Within PBE, CaPd2Si2 in I4/mmm is found to have a volume of 17.7 Å³ per atom.
Within PBE, TiWSi4 in Amm2 is found to have a volume of 14.2 Å³ per atom.
Within PET-MAD-S 1.6+D3(BJ) (machine-learned potential), NaBiF4 in R-3m is found to have a volume of 14.7 Å³ per atom.
Within r2SCAN, Pb2Cd2SnTe5 in R3m is found to have a volume of 31.5 Å³ per atom.
Within PBEsol, CaZn2N2 in P-3m1 is found to have a volume of 12.1 Å³ per atom.
Within LAK, PdIn in P-6m2 is found to have a volume of 19.7 Å³ per atom.
Within CHGNet 0.3.0 (machine-learned potential), HgTiNSb in P3m1 (2 GPa) is found to have a volume of 23.2 Å³ per atom.
Within PBE, Ba7Co4Ge9 in Fmm2 is found to have a volume of 27.6 Å³ per atom.
MnZrO3 in R3c ((0001) plane strained biaxially by -3%) was studied in rigid-ion Morse (force field), where its volume equals 12.0 Å³ per atom.
Within PBEsol, MnCoTe2 in Pmma is found to have a volume of 17.8 Å³ per atom.
Within GFN1-xTB (tight binding), SnSi11 in Cm is found to have a volume of 22.6 Å³ per atom.
Pt2GaAl2 in P3m1 was studied in PBEsol, where its volume equals 15.9 Å³ per atom.
InGaAlAs3 in P1 was studied in PET-OMAD-S (machine-learned potential), where its volume equals 24.5 Å³ per atom.
NaPd3 in I4/mmm ((001) plane strained biaxially by +2%) was studied in PET-OMat-S (machine-learned potential), where its volume equals 16.4 Å³ per atom.
Within PBE, Zn2STe in R3m is found to have a volume of 24.9 Å³ per atom.
Within PBEsol, ordered Mg0.25Cd0.75O in P3m1 is found to have a volume of 15.3 Å³ per atom.
BaAg2TiSe4 in I222 (-2% biaxial strain in the (010) plane) was studied in PET-MAD-S 1.6 (machine-learned potential), where its volume equals 26.8 Å³ per atom.
Experimentally, MoS2 (R3m) at ambient pressure has a volume of 17.61 Å³/atom (diffraction). 3R-MoS2 in R3m (at 1 GPa) was studied in PBE+D3(BJ), where its volume equals 16.8 Å³ per atom.
Within PET-MAD-S 1.6 (machine-learned potential), ordered Mg0.5Zn0.5O in Cm ((100) plane strained biaxially by +2%) is found to have a volume of 12.0 Å³ per atom.
rock-salt HfC (uniaxial [001] strain of -3%) was studied in optB88-vdW, where its volume equals 12.4 Å³ per atom.
Within PBE, Al6PAs4Sb in R3 is found to have a volume of 24.0 Å³ per atom.
Experimentally, PbZrO3 (Pbam) has a volume of 14.25 Å³/atom (300 K, diffraction). Within PW91, cubic PbZrO3 is found to have a volume of 14.5 Å³ per atom.
LaCu in Pm-3m was studied in vdW-DF-C09, where its volume equals 22.4 Å³ per atom.
Within PBEsol, Ge2Sb2S5 in Cm is found to have a volume of 22.6 Å³ per atom.
Measurements on unstrained PtTe2 (P-3m1) find a volume of 24.43 Å³/atom (diffraction). Within PBEsol, PtTe2 in P-3m1 (-1% biaxial strain in the (10-10) plane) is found to have a volume of 24.8 Å³ per atom.
Ti2VCu3 in P3m1 (at 4 GPa) was studied in AM05, where its volume equals 12.9 Å³ per atom.
Within PET-OMAD-S (machine-learned potential), VMoN2 in P-3m1 (remark: doubtful: the cell's symmetry or starting geometry may have kept it from a lower structure) is found to have a volume of 9.1 Å³ per atom.
Within PET-OMat-S (machine-learned potential), Pb5Ge11 in P3m1 (+1% biaxial strain in the (0001) plane) is found to have a volume of 30.3 Å³ per atom.
In the lab, InP (F-43m) shows a volume of 25.03 Å³/atom (diffraction). Within PET-MAD-S 1.6+D3(BJ) (machine-learned potential), zinc-blende InP in F-43m is found to have a volume of 25.4 Å³ per atom.
Within PET-OMat-S (machine-learned potential), ordered PbS0.5Se0.5 in R-3m (1.5 GPa) is found to have a volume of 27.7 Å³ per atom.
HfZr2TaSi4 in Pmmm (1.5 GPa) was studied in PBE, where its volume equals 17.2 Å³ per atom.
Measurements on unstrained CsPbF3 (Pm-3m) find a volume of 21.77 Å³/atom (diffraction). cubic perovskite CsPbF3 ((001) plane strained biaxially by +1.5%) was studied in MACE-MPA-0 (machine-learned potential), where its volume equals 24.2 Å³ per atom.